Computed values

2H-CuYO₂ (No. 194), ε_biax = +0.5% in the (0001) plane
functional: r²SCAN+rVV10
atomic volume: 15 Å3/atom

GaRhIrTi (No. 119)
functional: DFT-HSE06
atomic volume: 14 Å3/atom

MgCa₂S₃ (No. 164)
functional: DFT (LDA)
atomic volume: 20 Å3/atom

MgSrBaAs₂ (No. 36)
functional: r²SCAN+D3(BJ)-ATM
atomic volume: 30 Å3/atom

zinc-blende silicon carbide
functional: PET-OMat-S (machine-learned potential)
atomic volume: 10 Å3/atom
experiment: volume = 10.35 Å³/atom (diffraction)

KS₈ (No. 119)
functional: DFT-PBEsol
atomic volume: 29 Å3/atom

PdMo₂Si₃ (No. 38)
functional: SevenNet-l3i5 (machine-learned potential)
atomic volume: 14 Å3/atom

Zr₂HfC₃ (No. 156)
functional: SevenNet-l3i5 (machine-learned potential)
atomic volume: 16 Å3/atom

ordered Cd₀.₇₅Zn₀.₂₅Pt (No. 139)
functional: DFT-HSE06
atomic volume: 16 Å3/atom

Mg₂H₂O₃ (No. 164), -3% uniaxial strain parallel to [112̄0]
functional: DFT (LDA)
atomic volume: 8 Å3/atom

InPtSc (No. 189)
functional: PET-MAD-S 1.6 (machine-learned potential)
atomic volume: 19 Å3/atom

Ta3Ir2In3 (P-62m)
functional: DFT (LDA)
atomic volume: 18 Å3/atom

Cu₂InNi (No. 119)
functional: HISS
atomic volume: 13 Å3/atom

TaW2B6 (R-3m)
functional: mBEEF
atomic volume: 9 Å3/atom

Sr2LaCu (P4mm)
functional: r²SCAN+SOC
atomic volume: 37 Å3/atom

wurtzite cadmium sulfide
functional: PET-OMat-S (machine-learned potential)
atomic volume: 26 Å3/atom
experiment: volume = 25.12 Å³/atom (diffraction)